Computed values

Crystal, Symmetry, Case, Method, Remark, Result, experiment
InSnSb2, R-3m, -, HISS, -, theoretical band gap 0.00 eV, -
In3Al3P2As4, "P3m1, No. 156", -, r²SCAN, without LO-TO splitting, highest optical phonon frequency at Γ 435 cm-1, -
MgZnO2, P-4m2, "-4.5% biaxial strain in the (001) plane, other dimensions held", TASK, -, theoretical lowest direct bandgap 3.392 eV, "MgZnO2 (alloy, P63mc): band gap 4.5 eV (film)"
Al2SnO5, "Cmcm, No. 63", -, GGA-PBEsol, -, formation energy -2.50 eV per atom, -
ordered Mg0.5Cd0.5As2, "F222, No. 22", -, PET-OMAD-S (machine-learned potential), -, VRH shear modulus G 15.18 GPa; Hill Young's modulus EH 40.18 GPa; maximum zone-centre vibrational frequency of the computational cell 289.7 cm-1; excess enthalpy over a mechanical mixture of I4122 CdAs2 and I4122 MgAs2 3.524 meV/atom; ν_VRH 0.324; aggregate compressional wave velocity VP 3.417 km s⁻¹, -
CsNaSe, "P-6m2, No. 187", -, GGA-PBEsol, -, minimum optical phonon frequency ω_min at the Γ point (imaginary modes negative) 54.82 cm-1; average ε∞ 4.164; directionally averaged long-wavelength refractive index 2.041, -
CoPSe (cobalt phosphoselenide), "P2_13, No. 198", -, GGA-PBEsol, -, minimum optical phonon frequency ω_min at the Γ point (imaginary modes negative) 158.9 cm-1, -
Na2LaBiS4, P2/m, +1.5% uniaxial strain along [100], r²SCAN+D4, -, energy relative to the unstrained structure 0.850 meV/atom; stress along the uniaxial loading direction (positive for tension) 0.738 GPa, -
BaSr2ZrAl2O9, "P-3m1, No. 164", +1% biaxial strain in the (0001) plane, LDA, -, electronic DOS in a window of about ±0.4 eV centered on the Fermi energy 0.635 states/eV per atom, -
MgNi4Sb, "F-43m, No. 216", -, LDA, -, theoretical band gap 0.00 eV, -
CrMo3Ru2, "R-3m, No. 166", -2.4% biaxial strain in the (11-20) plane, HISS, -, electronic DOS in a window of about ±0.2 eV centered on the Fermi energy 0.465 states/eV per atom; energy relative to the unstrained structure 26.52 meV/atom; average in-plane stress (tensile positive) -12.83 GPa, -
LaPtIrP2, I-4m2, -, SCAN+rVV10, -, volume per atom 17.5 Å^3/atom, -